Simulation summary

Compound; Symmetry; Case; measured; Functional; Remark; Result
trigonal Ge4Si5C3; P3m1, #156; biaxially strained by +0.8% in the (0001) plane; -; DFT-r2SCAN; -; lattice strain perpendicular to the (0001) planes -0.293 %
NiAs-type scandium monotelluride; -; -2.4% uniaxial strain parallel to [11-20]; -; MS1; -; "density of states within about 0.2 eV of the Fermi energy 0.736 states/eV per atom; mean magnitude of the group velocity on the Fermi surface 3.365 10⁵ m/s; applied uniaxial stress (σ > 0 for tension) -1.490 GPa"
Cs2BaCdAs2; I4mm; -; -; DFT-HSE06; -; average volume per atom 39.0 Å³/atom
MoBiF6; R-3; -; -; r2SCAN50; -; magnetic moment per atom 0.38 μB/atom
orthorhombic Rb2Ag2HfS4; C222, #21; -; -; DFT-HSE06; doubtful: it includes the strain energy of another functional's geometry; E_form -1.15 eV/atom
monoclinic La2Nb2SiO9; C2/m, #12; -; -; DFT-PBEsol; doubtful: the gap is so narrow that the bands may be inverted; directionally averaged hole effective mass (harmonic mean) 2.602 m₀
orthorhombic La2GaAl2Sn; Ama2, #40; -; -; PET-MAD-S 1.6 (machine-learned potential); -; average volume per atom 25.6 Å³/atom
monoclinic Ag5InF8; C2/m, #12; -; -; DFT-r2SCAN; -; average volume per atom 15.6 Å³/atom
α-WSnO4; -; -; volume = 13.65 Å³/atom (diffraction); DFT-HSE06; -; average volume per atom 13.9 Å³/atom
tetragonal LaCoGa6; P4/mmm, #123; -; -; rev-vdW-DF2; -; average volume per atom 18.0 Å³/atom
chalcopyrite silver gallium telluride; -; biaxially strained by +1.5% in the (001) plane; unstrained AgGaTe2 (chalcopyrite, I-42d): band gap = 1.35 eV; r2SCAN0; -; calculated energy band gap 1.98 eV
orthorhombic GaAlBi2; Ama2, #40; -; -; PET-OMAD-S (machine-learned potential); -; average volume per atom 31.9 Å³/atom
hexagonal Ni7Cu2; P-62m, #189; -; -; DFT-PBEsol; -; average volume per atom 10.7 Å³/atom
monoclinic In5GaAl2N2P6; Cm, #8; -2% uniaxial strain parallel to [001]; -; DFT-PBEsol; -; average volume per atom 20.7 Å³/atom
tetragonal Ce2S2Te; I4/mmm, #139; -; -; DFT-PBEsol; -; magnetic moment per atom 0.40 μB/atom
tetragonal TaZnAl2; I4/mmm, #139; -; -; WC; -; bulk modulus B0 138 GPa